Simulation summary

Q: What does r²SCAN+D3(BJ) give for Hf3Se4Te2 (C2/m) (-4.5% biaxial strain in the (100) plane)?
A: The a-axis length is 15.69 Å, the cell parameter along the b axis is 3.659 Å, the c-axis lattice parameter is 8.745 Å, the mass density is 7.628 g/cm3, the average nearest-neighbor distance is 2.688 Å and the distance from selenium to the closest atom in its first coordination shell is 2.635 Å.

Task: estimate the r²SCAN result for Sn2HfO4 (P42/mbc).
Answer: a-axis length 8.766 Å, c-axis lattice parameter 6.273 Å, mass density 6.613 g/cm3 and average nearest-neighbor distance 2.103 Å

Task: estimate the r²SCAN result for VRhZn (P4/nmm).
Answer: a-axis length 2.973 Å, c-axis lattice parameter 9.086 Å, mass density 9.064 g/cm3, average nearest-neighbor distance 2.563 Å, distance from zinc to the closest atom in its first coordination shell 2.595 Å and longest Zn–neighbour distance in the first coordination sphere 3.104 Å

Q: What does r²SCAN give for orthorhombic Lu₃LaS₄F₄ (Imm2)?
A: The a-axis length is 3.936 Å, the cell parameter along the b axis is 15.16 Å, the c-axis lattice parameter is 6.807 Å, the mass density is 7.100 g/cm3 and the average nearest-neighbor distance is 2.445 Å.

Task: estimate the r²SCAN result for tetragonal calcium wolframate (I4₁/a).
Answer: a-axis length 5.258 Å, c-axis lattice parameter 11.36 Å, mass density 6.088 g/cm3, average nearest-neighbor distance 1.906 Å and shortest W–X distance (X any atom) 1.799 Å
Measurements on it find a = 5.24, c = 11.35 Å (scheelite, powder, XRD) and a density of 6 g/cm³ (scheelite, specific gravity of mineral).

Q: What does HSE06 give for orthorhombic HgCd₃SSe₃ (Amm2)?
A: The a-axis length is 4.308 Å, the cell parameter along the b axis is 8.611 Å, the c-axis lattice parameter is 12.16 Å, the mass density is 5.938 g/cm3, the average nearest-neighbor distance is 2.608 Å and the average distance from Cd to its 4 nearest neighbors is 2.636 Å.

Task: estimate the r²SCAN result for Nb4Mo3Pt (Pmmm).
Answer: a-axis length 3.260 Å, cell parameter along the b axis 4.555 Å, c-axis lattice parameter 8.991 Å, mass density 10.63 g/cm3, average nearest-neighbor distance 2.749 Å and average distance from Nb to its 8 nearest neighbors 2.789 Å

Task: estimate the HSE06 result for trigonal MoSrF₆ (P312) ((112̄0)-plane biaxial strain: +0.8%).
Answer: a-axis length 5.485 Å, c-axis lattice parameter 5.372 Å, mass density 3.568 g/cm3, average nearest-neighbor distance 2.014 Å, distance from strontium to the closest atom in its first coordination shell 2.436 Å and longest Sr–neighbour distance in the first coordination sphere 2.448 Å

Task: estimate the PBEsol result for CsSnF2Br (Cm) (-1.5% uniaxial strain along [010]).
Answer: a-axis length 7.035 Å, cell parameter along the b axis 7.025 Å, c-axis lattice parameter 6.047 Å, mass density 4.170 g/cm3, average nearest-neighbor distance 2.411 Å and distance from tin to the closest atom in its first coordination shell 2.062 Å

Task: estimate the HSE06 result for CdZn3Se2Te2 (R3m) (+1.5% uniaxial strain along [11-20]).
Answer: a-axis length 4.251 Å, c-axis lattice parameter 42.00 Å, mass density 5.415 g/cm3, average nearest-neighbor distance 2.564 Å, distance from tellurium to the closest atom in its first coordination shell 2.633 Å and longest Te–neighbour distance in the first coordination sphere 2.758 Å

Task: estimate the r²SCAN result for orthorhombic RuZr₂Si₂ (Immm) (+1% axial strain in the [001] direction).
Answer: a-axis length 3.829 Å, cell parameter along the b axis 5.269 Å, c-axis lattice parameter 8.338 Å, mass density 6.706 g/cm3, average nearest-neighbor distance 2.566 Å and distance from silicon to the closest atom in its first coordination shell 2.390 Å

Task: estimate the HSE06 result for trigonal MoAl₂Ba₃O₉ (P3̄m1).
Answer: a-axis length 5.568 Å, c-axis lattice parameter 6.847 Å, mass density 6.376 g/cm3, average nearest-neighbor distance 2.074 Å, distance from oxygen to the closest atom in its first coordination shell 1.871 Å and longest O–neighbour distance in the first coordination sphere 2.133 Å

Task: estimate the r²SCAN result for zircon-type lutetium vanadate (I4₁/amd) (at 6 GPa).
Answer: a-axis length 6.920 Å, c-axis lattice parameter 6.159 Å, mass density 6.529 g/cm3, average nearest-neighbor distance 1.780 Å and average of the 8 shortest interatomic distances from the Lu site 2.294 Å
As measured, LuVO4 (I41/amd) at ambient pressure has a = 7.024, c = 6.229 Å (single crystal, 296 K, single-crystal XRD). As measured, LuVO4 (zircon type, I41/amd) at ambient pressure has a density of 6.23 g/cm³.

Task: estimate the r²SCAN result for tetragonal InPtMg₂Sr (I4mm).
Answer: a-axis length 4.430 Å, c-axis lattice parameter 12.61 Å, mass density 5.988 g/cm3 and average nearest-neighbor distance 2.841 Å

Task: estimate the PBEsol result for trigonal Al₄N₃P (P3m1).
Answer: a-axis length 3.266 Å, c-axis lattice parameter 10.81 Å, mass density 3.009 g/cm3 and average nearest-neighbor distance 1.948 Å

Task: estimate the r²SCAN result for tetragonal HfZnN₂ (I4̄2d).
Answer: a-axis length 4.701 Å, c-axis lattice parameter 9.727 Å, mass density 8.400 g/cm3, average nearest-neighbor distance 2.055 Å, distance from hafnium to the closest atom in its first coordination shell 2.050 Å and longest Hf–neighbour distance in the first coordination sphere 2.050 Å